Simulation summary

[PET-OMat-S (machine-learned potential)] In2AlGaN3As (space group Cm): enthalpy of formation = -0.21 eV per atom
[r²SCAN] Mn2CoNi (space group P2/m), -1.2% biaxial strain in the (001) plane: average DOS within approximately ±0.2 eV of the Fermi level = 1.465 states/eV per atom, average v_F = 2.813 10⁵ m/s
[GGA-PBE] Ag2CuBi (space group Pmm2): cell volume per atom = 19.9 Å³/atom
[PET-OMat-S (machine-learned potential)] AlVC2 (space group P3m1): bulk modulus K = 171 GPa
[TPSS] Cl6EuLu (space group P-6, #174): average DOS within approximately ±0.2 eV of the Fermi level = 0.828 states/eV per atom, spin polarisation in the vicinity of the Fermi level = 99.19 %, largest on-site spin moment = 5.987 μ_B
[PW91] Al3InN4 (space group Cmmm): theoretical electronic band gap = 3.33 eV
[GGA-PBE] S5Ta2 (space group Pmm2, #25) (remark: doubtful: it includes the strain energy of another functional's geometry): enthalpy of formation = -0.68 eV per atom
[PW91] BiKTe2 (space group R-3m, #166): elastic modulus C11 = 51.56 GPa
[r²SCAN] LiMn (space group Pm-3m, #221) (remark: doubtful: it includes the strain energy of another functional's geometry): enthalpy of formation = 0.24 eV per atom
[GGA-PBE] CuPt-ordered InGaAs2 (space group R3m): calculated density = 5.200 g/cc, avg. NN distance r_NN = 2.539 Å, lattice parameter along the a axis = 4.223 Å, lattice constant c = 20.74 Å, minimum distance from Ga to any other atom = 2.485 Å
[PW91] GeSi4 (space group R3m), -1% uniaxial strain along [0001]: theoretical electronic band gap = 0.52 eV [measured: Si0.8Ge0.2 (alloy, amorphous): optical gap 1.62 eV (film, hydrogenated (a-Si1-xGex:H), glow discharge)]
[GGA-PBE] C8Si7Sn (space group R3m, #160), uniaxially strained by -1.5% along [0001]: elastic strain energy = 3.911 meV atom⁻¹, σ (uniaxial, tension positive) = -7.436 GPa
[PET-OMat-S (machine-learned potential)] CHfN3Zr3 (space group R3m, #160): bulk modulus K = 232 GPa
[HSE06@PBE] cubic lanthanum aluminium oxide: theoretical electronic band gap = 5.17 eV [measured: LaAlO3 (R-3c): band gap 5.6 eV (single crystal, optical measurement)]
[PW91] GeO2 (space group C2/c): cell volume per atom = 16.7 Å³/atom [measured: GeO2 (P42/mnm): volume 9.23 Å³/atom (diffraction)]
[r²SCAN] GeSiO4 (space group Cc): theoretical electronic band gap = 5.32 eV
[rev-vdW-DF2] ClK4N (space group P-6m2, #187): cell volume per atom = 27.2 Å³/atom
[Stillinger-Weber (force field)] Cd2SSe (space group P-4m2, #115): elastic modulus C44 = 40.61 GPa, Hill-averaged Poisson ratio = 0.240, polycrystalline longitudinal elastic wave velocity v_l = 4.445 km s⁻¹, transverse elastic wave velocity in the polycrystal = 2.598 km s⁻¹, θ_D from the mean sound velocity = 288.7 K
[optB86b-vdW] AgAl2Cu (space group Pmmm, #47): theoretical electronic band gap = 0.00 eV
[GGA-PBE] GeSi9 (space group R3m, #160), uniaxially strained by -2% along [1-100] (remark: doubtful: the gap is so narrow that the bands may be inverted): orientationally averaged effective hole mass (harmonic average) = 0.207 m_e
[SevenNet-0 (machine-learned potential)] AsErLaP (space group R3m, #160): enthalpy of formation = -1.56 eV per atom
[PET-OMAD-S (machine-learned potential)] Al8Cu3Pt (space group C222, #21), (100) in-plane biaxial strain of -1%: elastic strain energy = 1.642 meV atom⁻¹, average of the two in-plane principal stresses (tension taken as positive) = -1.774 GPa
[CHGNet 0.3.0 (machine-learned potential)] altaite (lead monotelluride), uniaxially strained by +2.4% along [001]: elastic strain energy = 0.784 meV atom⁻¹, σ (uniaxial, tension positive) = 0.250 GPa
[MACE-MPA-0 (machine-learned potential)] iron orthovanadate (space group F222, #22): cell volume per atom = 11.7 Å³/atom [measured: FeVO4 (Cmcm): volume 11.86 Å³/atom (diffraction)]
[HSE03] La2ScInO6 (space group P4/mmm): theoretical minimum direct energy gap = 3.921 eV
[PET-MAD-S 1.6 (machine-learned potential)] zirconium(III) nitride (space group P6_3/mmc, #194), (11-20) in-plane biaxial strain of -1.5%: cell volume per atom = 11.8 Å³/atom [measured: unstrained ZrN (Fm-3m): volume 11.99 Å³/atom (diffraction)]
[GGA-PBEsol] ZnTe (space group F-43m), +1.6% biaxial strain in the (001) plane (remark: doubtful): direction-averaged optical dielectric constant = 9.200, static refractive index n(0) averaged over directions = 3.033 [measured: unstrained ZnTe (F-43m): electronic permittivity 7.28, refractive index 2.98 (visible)]
[HSE06@PBE] MgO2Zn (space group P-4m2, #115), +4.5% [100]/[001] shear strain: theoretical minimum direct energy gap = 3.530 eV [measured: MgO2Zn (alloy, P63mc): band gap 4.5 eV (film)]
[PBE0] Ge5Si3 (space group P3m1, #156), at p = 1 GPa: theoretical electronic band gap = 1.55 eV
[HSE06@PBE] Sb2SnTe4, sheet, strained +2% along both in-plane axes: CBM depth below vacuum = 4.33 eV
[GGA-PBE] TiO2 (space group Pnma): effective mass of electrons = 2.29 m_e [measured: TiO2 (anatase, I41/amd): electron mass 1 m_e (single crystal)]
[PBE+D3] aluminum chloride oxide (space group Pmmn, #59), uniaxially strained by -1% along [100]: elastic strain energy = 0.851 meV atom⁻¹, σ (uniaxial, tension positive) = -1.823 GPa